Measurements on HfC (Fm-3m) find a = 4.636 Å (B1 (NaCl), MC_x). B1 HfC was studied in PBE+D3, where its a-axis length equals 4.620 Å.
Experimentally, EuCdGeSe4 (Ama2) has a = 10.752, b = 10.627, c = 6.674 Å (293 K, X-ray diffraction, on the paper's own axes). EuCdGeSe4 (Ama2) was studied in rVV10, where its a-axis length equals 10.761 Å, its cell length b equals 10.641 Å and its lattice constant c equals 6.810 Å.
pyrochlore La2Hf2O7 (Fd-3m) was studied in RPBE, where its top Γ-point phonon frequency ν_max with the long-range dipole-dipole (LO-TO) correction equals 713 cm⁻¹.
As measured, Rh2VSn (I4/mmm) has a volume of 15.04 Å³/atom (diffraction). Within DFT (LDA), Rh2VSn (I4/mmm) is found to have a volume per atom of 14 Å3/atom.
EuCd2P2 (P-3m1) was studied in B3LYP, where its volume per atom equals 25 Å3/atom.
When ZnS (phase not stated) is measured, the formation enthalpy is -205.6 kJ/mol, or -1.065 eV/atom (298 K). wurtzite ZnS was studied in PBE0, where its formation energy per atom equals -1.0 eV atom⁻¹.
wurtz-stannite Li2CdGeS4 was studied in revPBE, where its formation energy per atom equals -0.8 eV atom⁻¹.
Heusler Rh2CuSn (Fm-3m) was studied in DFT-PBE, where its formation energy per atom equals -0.3 eV atom⁻¹.
In experiments on In2BP3O12 (P63/m), a = 8.17, c = 7.737 Å (293 K, diffraction). In2BP3O12 (P6_3/m) was studied in revPBE+D3, where its a-axis length equals 8.204 Å and its lattice constant c equals 7.859 Å.
Experiment gives TiPd3 (P63/mmc) a = 5.489, c = 8.964 Å (DO24). Ni3Ti-type TiPd3 was studied in MS2, where its a-axis length equals 5.483 Å and its lattice constant c equals 8.952 Å.
Experiment gives B6O (R-3m) a = 5.367, c = 12.325 Å. Within HSE06+D3, B6O (R-3m) is found to have an a-axis length of 5.332 Å and a lattice constant c of 12.173 Å.
In experiments on CuF2 (P21/c), the cohesive energy is 3.55 eV per atom (heats of formation). Within RPA, monoclinic CuF2 (P2_1/c) (r²SCAN-relaxed geometry) is found to have an energy of cohesion of 3.32 eV atom⁻¹.